Calculated properties

Calculations on amorphous Al2O3 with one added Sn atom (defect charge +2, ensemble average over cells) with r²SCAN (remark: not checked against measurements; a learned potential made the glass; a lower path may be missing) yield a barrier to migrate 10 Å from its lowest site of 4.57 eV.
Calculations on a C atom (in C4H8O; bonded to 3 H and C) of reacted butanal (inserted into a surface Si-Si bond) on Si(100)-(2×1):H,OH with one of each on every dimer and all OH along the same edge of the row (at a coverage of 0.85/nm²) with HSE06 ΔSCF on r2SCAN+rVV10 geometries (remark: other products may be lower) yield a core-level C 1s binding energy (from the vacuum level of the adsorbate-free surface, calibrated to one measured line) of 289.47 eV.
Calculations on a free-standing (110) slab, 1.13 nm thick, of MoSi2 (moly disilicide) (I4/mmm, tetragonal) (thickness: 5 atomic layers, top-side adsorbate: ordered H at 5.6 atoms/nm², temperature: 300 K, transport direction: [1-10]) with PBEsol on rescaled r2SCAN geometries (remark: not checked against measurements) yield a ballistic conductance per width (Fermi level shifted by -0.2 eV) of 6.23 G₀/nm, a ballistic conductance per width (Fermi level shifted by -0.1 eV) of 5.05 G₀/nm, a ballistic conductance per width (Fermi level shifted by +0.1 eV) of 6.21 G₀/nm and a ballistic conductance per width (Fermi level shifted by +0.2 eV) of 6.87 G₀/nm.
Calculations on a Si dangling bond (backed by three Si) with Sb in place of the Si near the interface of HfO2 on Si(001) (0.7 Å into the Si from interface 2, the lower (001) face of Si against HfO2) with r²SCAN (remark: one site in one model; shallow levels aren't counted) yield a stable charge across the gap of Si of 0.00 e.
Calculations on the gas-phase reaction Ta(NtBu)(NMe2)3 + H2O → Ta(NtBu)(NMe2)2(OH) + HNMe2 with ωB97M(2)//PBE0-D3(BJ) (remark: not checked against measurements) yield a reaction enthalpy at 298 K of -43.1 kJ/mol.
With HSE06 ΔSCF, we obtain for an O atom (bonded to 2 Al at 1.73 to 1.76 Å with an angle of 115°; 3.3 Å from the defect's centre; 4.7 Å into the amorphous Al2O3 from the interface) at an O vacancy (charge 0; 5.2 Å into the amorphous Al2O3 from the interface) in a stack of a-ZrO2-coated a-Al2O3 (remark: atoms' shifts narrowly missed their lab check; one small model of the interface) a core-level O 1s binding-energy shift (relative to the same atom without the defect) of -0.05 eV.
With LC-ωPBE-D3(BJ)/SMD//B3LYP-D4, we obtain for the aqueous cleavage of the Si-Si bond of SiH2-SiH2 in the ring SiH2(SiH2)4 (a cluster model of amorphous silicon) by F⁻ (associative pathway, 3 additional explicit waters, etchant concentration 1 mol/L) (remark: this method missed its lab check; the change with temperature is unreliable) a log10 of the Eyring rate per bond in s⁻¹ (80 °C, 1 mol/L of etchant) of -3.5.
With r2SCAN+rVV10, we obtain for the reaction H* + H* → H2(g) (recombinative desorption) at the two atoms of one dimer (Si-H and Si-H) on hydrogen-covered silicon (001)-2×1 surface with a single subsurface germanium atom immediately under the reacting site (lateral cell area of 2.36 nm²) (remark: not checked against measurements) a reaction energy (to the separated products) of 2.21 eV, a reaction energy (to the adsorbed products, before desorption) of 2.17 eV and a desorption energy of the gaseous product of 0.04 eV.
Calculations on LuZn2 (Imma, orthorhombic) (structure optimized with r2SCAN, axes chosen so that c > b > a) with PBEsol + Boltzmann transport with a constant relaxation time (remark: the same calculation in r2SCAN missed its lab check on Hall coefficients for a constant mean free path) yield an ordinary weak-field Hall coefficient at 295 K (negative if electron-like) (field along a) of -1.57 ×10⁻¹⁰ m³/C, an ordinary weak-field Hall coefficient at 295 K (negative if electron-like) (field along b) of 5.27 ×10⁻¹⁰ m³/C, an ordinary weak-field Hall coefficient at 295 K (negative if electron-like) (field along c) of 1.12 ×10⁻¹⁰ m³/C and an ordinary weak-field Hall coefficient at 295 K (negative if electron-like) (averaged over directions) of 1.60 ×10⁻¹⁰ m³/C.
With DD-PBE0 on HSE06 geometries, we obtain for N on O's site next to N on O's site in wurtzite ZnO (P63mc) (charge +1, spin 1/2, about C1 symmetry, nucleus: O with 4 Zn at 1.92 to 1.98 Å, 3.82 Å from the atom with the most spin) (remark: this charge is never the stable one) an isotropic ¹⁷O hyperfine coupling a of -15.6 MHz, an axial ¹⁷O hyperfine coupling b (A∥ = a + 2b) of -2.69 MHz and a net spin on the atom (in its Voronoi cell) of 0.017 electrons.
Calculations on amorphous ternary Ga-Zn-O oxide, Ga:Zn = 1:5 by atom count with TASK (remark: a learned potential made the glass; not checked against measurements) yield a mean electron effective mass of 0.305 m_e.
Calculations on a C atom (in a molecule with no bond to the surface; bonded to 2 C and S) of intact adsorbed PhSH on amorphous SiO2 with 4.1 Si-CH3 per nm² (coverage 0.69 per nm²) with PBEsol ΔSCF on r2SCAN+rVV10 geometries (remark: not checked against measurements; one small patch, and a learned potential made the glass) yield a core-level C 1s binding-energy shift (relative to C bonded to 2 C and S in gaseous PhSH) of -1.09 eV.
With ωB97M-V//ωB97X-D3(BJ), we obtain for the gas-phase dissociative ionization e⁻ + AlH2(hmds) → AlH2 + hmds⁺ (rearranged) + 2 e⁻ (hmds: bis(trimethylsilyl)amido) (remark: not checked against measurements) a thermochemical threshold energy at 0 K of 10.42 eV.
With LC-ωPBE-D3(BJ)/SMD//B3LYP-D4, we obtain for the aqueous cleavage of the Si-As bond of SiH2(OH)-AsH2 (a cluster model of arsenic-doped silicon) by OH⁻ (associative pathway, 3 additional explicit waters, etchant concentration 1 mol/L) (remark: this method missed its lab check; in ωB97M-V/SMD it lies below a neighboring minimum, so is no barrier from that side) a Gibbs energy of the second transition state relative to the separated reactants (Si-As breaks, 25 °C) of 9.0 kJ/mol.
With PBEsol ΔSCF on HSE06 geometries, we obtain for an Al atom (bonded to 5 O at 1.78 to 1.97 Å; 1.9 Å into the amorphous Al2O3 from the interface) in a stack of Al2O3-on-silicon system with (001) substrate orientation (remark: atoms' shifts narrowly missed their lab check; one small model of the interface; the frozen core made Al's shifts 12% off in test molecules) a core-level Al 2p binding-energy shift (relative to the mean line inside the amorphous Al2O3) of -0.10 eV, an initial-state part of the Al 2p shift (relative to the mean line inside the amorphous Al2O3) of 0.21 eV and a final-state (screening) part of the Al 2p shift (relative to the mean line inside the amorphous Al2O3) of -0.31 eV.
With PBE0-D3(BJ), we obtain for the gas-phase reaction Al(CH2CHCH2)(N(CH3)2)2 → Al(N(CH3)2) + CH3N(CH3)CH2CHCH2 (remark: not checked against measurements) a reaction enthalpy at 298 K of 212.3 kJ/mol and a reaction entropy at 298 K and 1 bar of 156 J/(mol K).
With RPBE, we obtain for off-center N on Al's site in HfAl (Cmcm) (remark: not checked against measurements) a formation energy relative to that of N's most stable site (extreme Hf-rich limit, where a native defect costs no energy) of 1.11 eV, a formation energy relative to that of N's most stable site (extreme Al-rich limit, where a native defect costs no energy) of 2.28 eV and a formation energy relative to that of N's most stable site (chemical potentials midway between their two extremes) of 1.69 eV.
Calculations on a F substitutional on C adjacent to a N substitutional on C in 4H-carborundum (4H polytype, charge 0, on the C site with 4 Si at 1.89 Å and the C site with 4 Si at 1.88 to 1.90 Å, atom: Si with 1 F at 1.64 Å, 2 C at 1.83 Å and 3 Si at 2.40 to 2.65 Å, 1.6 Å from the defect) with HSE06 ΔSCF on r2SCAN geometries (remark: such values missed their lab check; the frozen core may make Si's shifts 10 to 20% too large) yield a core-level Si 2p binding-energy shift (relative to the same site in the perfect crystal) of 0.26 eV and a core-level Si 2p binding-energy shift (relative to the mean over Si's sites in the perfect crystal) of 0.28 eV.
With LAK on r2SCAN geometries, we obtain for an In atom (bonded to 5 O at 2.10 to 2.16 Å) in amorphous 4:2:3 indium-gallium-zinc oxide (pristine, quenched model 6) (remark: such values missed their lab check, which had only other elements; a learned potential made the glass; the sign means little, as η is near 1) a quadrupole coupling C_Q of ¹¹⁵In of -114 MHz.
With HSE06 (partly with r2SCAN force constants) + T-matrix and Boltzmann transport, we obtain for N on P's site in zinc-blende AlP (F-43m) (neutral, 1e20 defects/cm³) (remark: the same calculation in r2SCAN missed its lab check) a lattice thermal conductivity at 300 K (with only the defect's mass change) of 92.5 W/(m K) and a lattice thermal conductivity at 300 K (with only the defect's force-constant change) of 76.6 W/(m K).
With PBE0-D3(BJ)//ωB97X-D3(BJ), we obtain for fragmentation of the vapor-phase pyridine complex InH3(C5H5N) on electron capture into H⁻ and InH2(C5H5N) (py: pyridine) (remark: not checked against measurements) a thermochemical threshold energy at 0 K of 2.43 eV.
With ωB97M-V/SMD//B3LYP-D4, we obtain for aqueous-phase Si(CH3)3-NHSiH3 (starting species, no attack yet on the dash-marked bond) a Si-N Wiberg bond order (bond to the leaving group) of 0.78, an intrinsic atomic orbital charge on the central Si of 1.53 e, an intrinsic atomic orbital charge on the leaving N of -1.18 e, a HOMO energy of -9.234 eV and a LUMO energy (may be a diffuse state) of 1.017 eV.
Calculations on Mo–F bond cleavage in adsorbed MoF, leaving Mo* and F*, on Mo5Si3(110) with Si termination with optB88-vdW//rev-vdW-DF2 (remark: this method puts whole depositions too far uphill) yield a reaction energy (each species adsorbed separately) of 0.85 eV.
Calculations on a C substitutional on Mg in rock-salt magnesia with DD-RSH-CAM (remark: the host's gap may be too wide) yield a transition level above valence band (-2/-3) of 8.05 eV and a transition level below conduction band (-2/-3) of 0.48 eV.
With r²SCAN, we obtain for Pd5HgSe (P4/mmm, tetragonal) a lattice constant a of 4.041 Å and a lattice constant c of 7.108 Å. Experimentally, it has a = 4.013, c = 7.039 Å (powder XRD).
Calculations on the reaction cyclo[C(CHC)CH(O)CHCCCH]* → cyclo[C(CH)CH(O)CHCCCH]* + C* on Ru(10-11) with harmonic transition-state theory on rev-vdW-DF2 (remark: this method missed its lab check on barriers) yield a log10 of the forward rate constant in s⁻¹ (200 °C) of 1.9, a log10 of the forward rate constant in s⁻¹ (300 °C) of 3.8, a log10 of the forward rate constant in s⁻¹ (400 °C) of 5.2 and a log10 of the backward rate constant in s⁻¹ (300 °C, per site at unit coverages) of 0.4.
With LC-ωPBE-D3(BJ)/SMD//B3LYP-D4, we obtain for the aqueous oxidation of the Ge-Si bond of Ge(OH)3-SiH3 (a cluster model of SiGe) by HO2⁻ (3 further explicit waters, etchant at 1 mol/L, multistep oxidation) (remark: this method missed its lab check) a Gibbs energy of the reactant complex relative to the separated reactants (25 °C) of -1.4 kJ/mol, a Gibbs energy of the first transition state relative to the separated reactants (Si-O forms, 25 °C) of 20.8 kJ/mol, a Gibbs energy of the first intermediate relative to the separated reactants (with the bond whole, 25 °C) of 10.6 kJ/mol, a Gibbs energy of the second transition state relative to the separated reactants (Ge-Si breaks, 25 °C) of 26.0 kJ/mol, a Gibbs energy of the second intermediate relative to the separated reactants (with the bond broken and nothing in its place, 25 °C) of -22.9 kJ/mol and a Gibbs energy of the third transition state relative to the separated reactants (Si-O forms and H transfer, 25 °C) of 10.6 kJ/mol.
Calculations on CH3CHNCH3* on mixed Ru/Si-terminated RuSi(110) (CsCl structure) with rev-vdW-DF2 yield a shortest bond from adsorbate N to surface Ru of 2.18 Å, a C-C bond length within the adsorbate of 1.50 Å and a longest C-N bond length within the adsorbate of 1.47 Å.
With ωB97X-D3(BJ), we obtain for gaseous Mo(MeCp)(CO)2 (name: dicarbonyl(methylcyclopentadienyl)molybdenum) a shortest Mo-C distance (center to ligand) of 1.963 Å, a longest Mo-C distance (center to ligand) of 2.361 Å, a C-Mo-C angle of 82 degrees, a smallest C-Mo-MeCp angle of 121 degrees and a largest C-Mo-MeCp angle of 122 degrees.
With ωB97M-V//ωB97X-D3(BJ), we obtain for the gas-phase EI fragmentation pathway SnF2(NH2)2 + e⁻ → SnF(NH2)2 + F⁺ + 2e⁻ (remark: not checked against measurements) a thermochemical threshold energy at 0 K of 22.31 eV.
Calculations on an In atom (bonded to 6 O; 3.75 Å from the defect) at interstitial H (charge -1; as H on metal; nearest metals Zn at 1.7 Å, Zn at 1.9 Å, In at 2.2 Å, Ga at 2.7 Å and Ga at 3.1 Å) in amorphous InGaZnO4 (cooled at 3 K/ps) with r²SCAN (remark: not checked against measurements; a learned potential made the glass; usually not the lowest form at this charge; includes a lasting rearrangement of the glass; without the cell's charged background, about 0.2 eV higher per unit of positive charge; with the core hole its sign may differ) yield an initial-state In 1s binding-energy shift (relative to its element's mean in the defect-free film) of -0.11 eV and an initial-state In 1s binding-energy shift (relative to the same atom without the defect) of 0.28 eV.
Calculations on wurtzite AlN alloyed with Mg and Hf at 8.33% and 8.33% of the cation sites, respectively (zero pressure, single Al40Mg4Hf4N48 SQS realization, uniform (no nucleation or domain walls) switching through the layered hexagonal structure) with GGA-PBEsol (remark: the same calculation in r2SCAN+rVV10 missed its lab check; real films switch at far lower fields) yield an intrinsic coercive field from the path's steepest slope (forward) of 18.1 MV/cm and an intrinsic coercive field from the path's steepest slope (backward) of 17.0 MV/cm.